CdH2F4 in Fddd, No. 70 / PBEsol / V/N 10.3 Å³ per atom
Ta2CuCo3Ni2 in Cmmm, No. 65 / PBEsol / V/N 11.9 Å³ per atom
Mg2GdAg in I4/mmm, No. 139, under 4.5 GPa pressure / vdW-DF2 / V/N 21.6 Å³ per atom
Hf3AuN in Pm-3m, No. 221 / PET-OMat-S (machine-learned potential) / V/N 17.1 Å³ per atom
C20H12N4S4 in C2/c, at 3 GPa / PET-OMat-S+D3(BJ) (machine-learned potential) / V/N 9.5 Å³ per atom; vs observed: C20H12N4S4 (C2/c) at ambient pressure: volume 11.37 Å³/atom (293 K, diffraction)
marcasite FeTe2 in Pnnm / MACE-MPA-0 (machine-learned potential) / V/N 20.6 Å³ per atom; vs observed: volume 21.44 Å³/atom (diffraction)
Zr3CoBi in P21/m, No. 11 / SG4 / V/N 20.6 Å³ per atom
CsKNa2Mg4As4 in I4mm, No. 107 / HSE06 / V/N 27.5 Å³ per atom